First-principles data

Calculations on Au5Cu4 (I4/mmm) with r2SCAN+rVV10+SOC yield a volume of 14.6 Å³/atom.
With SCAN+rVV10, we obtain for Ga2AlB2P5 (R3m) a volume of 16.6 Å³/atom.
With PET-OMAD-S (machine-learned potential), we obtain for SrBiAsO6 (P312) (+2.4% biaxial strain in the (0001) plane) a volume of 14.7 Å³/atom.
With DFT-PBEsol, we obtain for Cs5H3F2 (C2/m) a volume of 28.5 Å³/atom.
Calculations on vacancy-ordered double perovskite Cs2TeI6 with PET-MAD-S 1.6 (machine-learned potential) yield a volume of 46.2 Å³/atom.
Calculations on BiPTe2Br2 (Pm) with r2SCAN+D3(BJ) yield a volume of 31.8 Å³/atom.
With DFT-r2SCAN, we obtain for VTa2B2 (P4/mbm, No. 127) a volume of 11.6 Å³/atom.
Calculations on Sc2GaP (Cmcm, No. 63) with BEEF-vdW yield a volume of 19.6 Å³/atom.
Calculations on Ni3C (R-3c, No. 167) (-1% biaxial strain in the (10-10) plane) with SG4 yield a volume of 9.4 Å³/atom.
Calculations on AuZn (Pmma) with DFT-PBEsol yield a volume of 15.3 Å³/atom. In the lab, AuZn (Pm-3m) shows a volume of 15.58 Å³/atom (diffraction).
Calculations on Cu3AsS4 (P-43m) with PET-OMAD-S (machine-learned potential) yield a volume of 17.8 Å³/atom. In the lab, Cu3AsS4 (Pmn21) shows a volume of 18.37 Å³/atom (diffraction).
Calculations on HfTiZnIn (P4mm, No. 99) with DFT-HSE06 yield a volume of 18.5 Å³/atom.
With vdW-DF-cx, we obtain for Hf2CuPd (Fm-3m, No. 225) a volume of 17.1 Å³/atom.
With DFT-HSE06, we obtain for BaPdSiGe2 (I4mm, No. 107) (+1% biaxial strain in the (100) plane) a volume of 21.1 Å³/atom.
Calculations on MnRuRhGe (F-43m, No. 216) with DFT-HSE06 yield a volume of 13.6 Å³/atom.
Calculations on chalcopyrite MgSiP2 with vdW-DF-cx yield a volume of 21.3 Å³/atom. In experiments on it, the volume is 20.65 Å³/atom (diffraction).
With DFT (LDA), we obtain for CdZnSe2 (P-4m2, No. 115) (-2% biaxial strain in the (001) plane) a volume of 23.8 Å³/atom.
Calculations on MgCdHf2O6 (Amm2, No. 38) with DFT-r2SCAN yield a volume of 11.7 Å³/atom.
With HSE12s, we obtain for Fe3MgSn2 (P6/mmm) (remark: doubtful) a volume of 20.6 Å³/atom.
With MACE-MPA-0 (machine-learned potential), we obtain for Cu2HgSnS4 (I-42m) (-1.6% uniaxial strain along [100]) a volume of 21.9 Å³/atom.
Calculations on Ta4Nb3 (I4/mmm, No. 139) with r2SCAN+SOC yield a volume of 18.0 Å³/atom.
With rev-vdW-DF2, we obtain for PbP (P-3m1, No. 164) a volume of 24.4 Å³/atom.
With OFR2, we obtain for cubic Laves phase TiCr2 a volume of 12.9 Å³/atom. As measured, TiCr2 (P63/mmc) has a volume of 14.05 Å³/atom (diffraction).
With PET-MAD-S 1.6 (machine-learned potential), we obtain for Sr2Ir2AlSi (P4mm) a volume of 23.8 Å³/atom.
With SevenNet-l3i5 (machine-learned potential), we obtain for Hg5SSeTe3 (R3m, No. 160) (-1% uniaxial strain along [0001]) a volume of 33.6 Å³/atom.
With PET-OMat-S (machine-learned potential), we obtain for Ru2CuPtO8 (Immm, No. 71) (-1% biaxial strain in the (100) plane) a volume of 10.6 Å³/atom.
With MACE-MPA-0 (machine-learned potential), we obtain for Cs2BaPtO4 (I-4m2, No. 119) a volume of 21.6 Å³/atom.
Calculations on InGaAl2Sb4 (P-4m2) (at 2 GPa) with LAK yield a volume of 31.1 Å³/atom.
With DFT-r2SCAN, we obtain for Co2Fe3 (C2/m, No. 12) (-2.4% biaxial strain in the (001) plane) a volume of 11.1 Å³/atom.
Calculations on AuGaSe2 (P42/m, No. 84) (-1% biaxial strain in the (110) plane) with PET-OMat-S (machine-learned potential) yield a volume of 34.3 Å³/atom.
Calculations on KLaO2 (R-3m, No. 166) (at 2.5 GPa) with DFT (LDA) yield a volume of 17.2 Å³/atom. In experiments on KLaO2 (R-3m) at ambient pressure, the volume is 18.49 Å³/atom (diffraction).
With r2SCAN-L, we obtain for CsH2As (Amm2, No. 38) a volume of 23.4 Å³/atom.